{"compound": "Cu₃Nb", "space_group": "P4/mmm", "method": "BEEF-vdW", "incompressibility [GPa]": 134}
{"compound": "aluminium monoxycarbide (Al₂CO)", "space_group": "P4̄m2", "system": "(001) biaxial strain, ε_∥ = +2%, ε_⊥ = 0", "method": "PBEsol", "calculated band gap [eV]": 1.05}
{"compound": "Sc₂O", "space_group": "P6₃mc", "system": "at the lattice parameters of Sc₂N", "method": "r²SCAN", "calculated band gap [eV]": 0.00}
{"compound": "alpha-dilithium oxide", "method": "HSE06", "calculated band gap [eV]": 6.66, "experiment": "band gap = 8.0 eV"}
{"compound": "Pd₇Te", "space_group": "Fm3̄m", "method": "HSE06", "calculated band gap [eV]": 0.00}
{"compound": "Au₂BaO₂", "space_group": "I4₁/amd", "method": "PBEsol", "E_form [eV atom⁻¹]": -1.15}
{"compound": "MoW₃S₄Te₄", "space_group": "P3m1", "system": "(0001) biaxial strain, ε = -2%", "method": "r2SCAN+D3(BJ)", "energy difference ΔE with respect to the unstrained lattice [meV atom⁻¹]": 12.40, "average in-plane stress (tensile positive) [GPa]": -4.784}
{"compound": "CaGa2S3Se", "space_group": "P1", "method": "HSE06", "calculated minimum direct band gap [eV]": 3.945, "reciprocal of the direction-averaged inverse hole effective mass [m_e]": 0.945, "Hill-averaged shear modulus G_H [GPa]": 13.69, "VRH Young's modulus [GPa]": 35.23, "polycrystalline Poisson's ratio ν (Hill average)": 0.287, "isotropic aggregate V_P [km s⁻¹]": 3.683}